Task: estimate the GGA-PBEsol result for HfS2 [Fd-3m].
Answer: polycrystalline longitudinal sound velocity 3.804 km s⁻¹, polycrystalline transverse sound velocity 2.275 km s⁻¹ and θ<sub>D</sub>^el 267.2 K

Task: estimate the PET-OMAD-S (machine-learned potential) result for ordered MgZn<sub>0.25</sub>Cd<sub>0.75</sub>In [P-43m].
Answer: mean atomic volume 23.9 A^3/atom

Q: What does AM05 give for Ag2ZnTiS4 [I-4]?
A: The calculated direct band gap is 1.395 eV.

Task: estimate the GGA-PBEsol result for NbNi<sub>2</sub>Si<sub>2</sub> [I4/mmm].
Answer: elastic constant C<sub>33</sub> 334.9 GPa, elastic constant C<sub>44</sub> 91.56 GPa, Poisson's ratio (Hill) 0.316, polycrystalline longitudinal sound velocity 6.833 km s⁻¹, polycrystalline transverse sound velocity 3.545 km s⁻¹ and θ<sub>D</sub>^el 506.8 K

Experimentally, unstrained CSi (21R, R3m) has a band gap of 2.86 eV (exciton energy gap, at 4.2 or 6 K).
Task: estimate the DSH result for 21R-CSi (+3.6% uniaxial deformation along [1-100]).
Answer: calculated E<sub>g</sub> 2.72 eV

Q: What does r2SCAN+D3(BJ) give for Lu2S2BrI [Pmm2]?
A: The ΔH<sub>f</sub> is -2.28 eV atom⁻¹.

Task: estimate the r²SCAN result for AgAu<sub>3</sub>Cu<sub>2</sub> [P4/mmm].
Answer: ΔH<sub>f</sub> -0.06 eV atom⁻¹

Q: What does HLE17 give for AlGa<sub>3</sub>N<sub>3</sub>P [R3m] ((0001) biaxial strain, ε<sub>∥</sub> = +2%, ε<sub>⊥</sub> = 0)?
A: The calculated E<sub>g</sub> is 0.55 eV.

Q: What does r²SCAN give for InNiRhSc [F-43m]?
A: The lowest optical-branch frequency at the BZ center (negative for an imaginary mode) is 134.3 cm^-1.

Q: What does GGA-PBEsol give for Br<sub>6</sub>Li<sub>2</sub>SbTl [R-3] (remark: doubtful)?
A: The electron effective mass is 0.58 m_0.

Task: estimate the GGA-PBEsol result for MgHgSi2P4 [I-4].
Answer: isotropic shear modulus μ (Hill approximation) 37.21 GPa, isotropic Young's modulus in the Voigt–Reuss–Hill (VRH) scheme 96.78 GPa, elastic constant C<sub>11</sub> 119.9 GPa, elastic constant C<sub>12</sub> 61.94 GPa and elastic constant C<sub>13</sub> 65.84 GPa

Q: What does HSE give for ordered NaInTe<sub>0.5</sub>Se<sub>1.5</sub> [C2] (with the lattice vectors of Ag<sub>2</sub>In<sub>2</sub>TeSe<sub>3</sub>)?
A: The lowest optical-branch frequency at the BZ center (negative for an imaginary mode) is 26.06 cm^-1.

Task: estimate the r²SCAN result for ordered Hg<sub>0.75</sub>Zn<sub>0.25</sub>S<sub>0.5</sub>Te<sub>0.5</sub> [Pmm2] ((001) biaxial strain, ε<sub>∥</sub> = +2.4%, ε<sub>⊥</sub> = 0).
Answer: calculated E<sub>g</sub> 0.00 eV

Q: What does PET-OMAD-S (machine-learned potential) give for ordered Hg<sub>0.75</sub>Zn<sub>0.25</sub>Se<sub>0.25</sub>Te<sub>0.75</sub> [Pmm2] ((001) biaxial strain, ε = +0.8%)?
A: The mean atomic volume is 31.5 A^3/atom.

Task: estimate the GGA-PBEsol result for InPd<sub>2</sub>Y [P6<sub>3</sub>/mmc] (under an applied pressure of 9 GPa).
Answer: calculated E<sub>g</sub> 0.00 eV

Q: What does PET-MAD-S 1.6 (machine-learned potential) give for Al<sub>6</sub>As<sub>5</sub>GaSb<sub>2</sub> [R3m]?
A: The bulk modulus is 62 GPa.

Task: estimate the HSE06+D3 result for Mg2H2O3 [P-3m1] (-3% uniaxial strain along [11-20]) (remark: without LO-TO splitting).
Answer: ω<sub>max</sub>(Γ) 3993 cm^-1

Q: What does GGA-PBEsol give for AgMgRbTe<sub>2</sub> [I-4m2] (-1% uniaxial deformation along [001]) (remark: without LO-TO splitting)?
A: The ω<sub>max</sub>(Γ) is 254 cm^-1.

Task: estimate the r²SCAN result for Cd<sub>6</sub>PbTe<sub>7</sub> [R3m].
Answer: ΔH<sub>f</sub> -0.52 eV atom⁻¹

Q: What does LDA+U give for CsNaWCl6 [P312]?
A: The calculated E<sub>g</sub> is 0.00 eV.

Task: estimate the GGA-PBEsol result for InLaSnY [F-43m] (with the lattice vectors of CaLaInSn).
Answer: lowest optical-branch frequency at the BZ center (negative for an imaginary mode) 99.72 cm^-1

Q: What does SevenNet-l3i5 (machine-learned potential) give for Bi<sub>2</sub>CdO<sub>6</sub>Pb [R3]?
A: The bulk modulus is 83 GPa.

Task: estimate the optB86b-vdW result for TiZrSi2 [C2/m].
Answer: electronic density of states near the Fermi level (within about 0.2 eV) 0.554 states/eV per atom and mean magnitude of the group velocity on the Fermi surface 4.186 10⁵ m/s

Q: What does SevenNet-l3i5 (machine-learned potential) give for Ag<sub>2</sub>GaTi [P6<sub>3</sub>/mmc]?
A: The elastic constant C<sub>44</sub> is 18.79 GPa, the Poisson's ratio (Hill) is 0.434, the polycrystalline longitudinal sound velocity is 3.923 km s⁻¹, the polycrystalline transverse sound velocity is 1.337 km s⁻¹ and the θ<sub>D</sub>^el is 174.1 K.

Q: What does HSE give for Sc2PdSi2 [P4/mbm] (remark: without LO-TO splitting)?
A: The ω<sub>max</sub>(Γ) is 412 cm^-1.

Experimentally, unstrained AsGa (F-43m) has a band gap of 1.37 eV (surface-barrier photoresponse).
Q: What does r2SCAN+D3(BJ) give for zinc-blende AsGa [F-43m] (+2.25% [110]/[001] shear strain)?
A: The calculated direct band gap is 0.975 eV.

Q: What does HSE give for Al<sub>2</sub>Ga<sub>4</sub>P<sub>5</sub>Sb [P3m1]?
A: The calculated E<sub>g</sub> is 0.42 eV.

Q: What does r²SCAN give for FSeY [C2/m]?
A: The average high-frequency dielectric constant is 5.007 and the long-wavelength index of refraction (isotropic average) is 2.237.

Q: What does LDA give for ordered GeS<sub>0.2</sub>Se<sub>0.6</sub>Te<sub>0.2</sub> [R3m] (under an applied pressure of 6 GPa) (remark: without LO-TO splitting)?
A: The ω<sub>max</sub>(Γ) is 256 cm^-1.

Task: estimate the PET-OMat-S (machine-learned potential) result for HfMo<sub>4</sub>Ta [P-3m1].
Answer: isotropic shear modulus μ (Hill approximation) 70.15 GPa, isotropic Young's modulus in the Voigt–Reuss–Hill (VRH) scheme 188.9 GPa, elastic constant C<sub>11</sub> 305.2 GPa, elastic constant C<sub>12</sub> 163.2 GPa, elastic constant C<sub>13</sub> 165.3 GPa and elastic constant C<sub>33</sub> 257.6 GPa

Task: estimate the PET-OMat-S (machine-learned potential) result for TaNi6Sn [P4/mmm] (+2% biaxial strain in the (110) plane).
Answer: lowest optical-branch frequency at the BZ center (negative for an imaginary mode) 101.1 cm^-1

Task: estimate the optB86b-vdW result for NiY<sub>2</sub>Zn [P4/mmm].
Answer: electronic density of states near the Fermi level (within about 0.2 eV) 0.612 states/eV per atom and mean magnitude of the group velocity on the Fermi surface 4.630 10⁵ m/s